First-principles data

In experiments on Ga2O3 (C2/m), the volume is 10.44 Å³/atom (273 K, diffraction). We ran CHGNet 0.3.0 (machine-learned potential) on monoclinic Ga2O3 and found that its cell volume per atom is 11.0 Å³/atom.

We ran HSE06@PBE on In3Ga5P8 (Pm) and found that its theoretical electronic band gap is 1.90 eV.

When tetragonal TaTe4 (P4/mcc) is calculated with DFT-PBEsol (remark: without LO-TO splitting), the ω_max(Γ) is 181 cm^-1.

We ran CHGNet 0.3.0 (machine-learned potential) on tetragonal MgCu6Zn (P4/mmm) ((110) in-plane biaxial strain of +0.8%) and found that its cell volume per atom is 12.9 Å³/atom.

When Hf2V2Si3Ge (Pm) (+2.4% biaxial strain in the (001) plane) is calculated with SCAN, the density of electronic states g(E) within roughly 0.2 eV on either side of the Fermi level is 0.542 states/eV per atom.

When YGaAl4N6 (Cm) is calculated with GLLB-SC, the electron effective mass is 0.31 m0.

We ran revPBE on RuNbO4 (Cmmm) (+2.4% biaxial strain in the (100) plane, other dimensions held) and found that its theoretical electronic band gap is 0.00 eV.

When rock-salt SrS (Fm-3m) is calculated with DFT (r2SCAN), the electron effective mass is 0.42 m0.

We ran GFN1-xTB (tight binding) on tetragonal Si2GeSn (P-4m2) ((110) in-plane biaxial strain of +0.5%) (remark: without LO-TO splitting) and found that its ω_max(Γ) is 350 cm^-1.

When cubic Ga4PN3 (P-43m) is calculated with GFN1-xTB (tight binding), the Voigt–Reuss–Hill shear modulus is 44.58 GPa, the Hill Young's modulus EH is 113.9 GPa, the C11 is 127.5 GPa, the C12 is 63.85 GPa, the C44 is 55.89 GPa and the Poisson's ratio (Voigt–Reuss–Hill average) is 0.277.

We ran rev-vdW-DF2 on ZrSnS4 (P-3m1) and found that its ΔHf is -1.11 eV per atom.

When monoclinic SnGe3Si2N8 (Pm) ((010) in-plane biaxial strain of +1%) is calculated with DFT-PBE, the cell volume per atom is 12.8 Å³/atom.

In experiments on La2O3 (C-form, Ia-3), the optical gap is 5.6 eV (film, onset of strong absorption, UV absorption edge). When hexagonal La2O3 (P-3m1) (+3% biaxial strain in the (0001) plane) is calculated with PW91, the theoretical direct band gap is 3.953 eV.

We ran DFT-PBEsol on trigonal SnPb2SeTe2 (P-3m1) (remark: doubtful) and found that its hole effective mass mh* harmonically averaged over directions is 0.092 m0.

We ran DFT-PBEsol on trigonal Mo7RuN8 (P-3m1) ((0001) in-plane biaxial strain of -1%) and found that its cell volume per atom is 9.6 Å³/atom.

We ran GFN1-xTB (tight binding) on orthorhombic Nb2WMoSe8 (Imm2) and found that its cell volume per atom is 18.5 Å³/atom.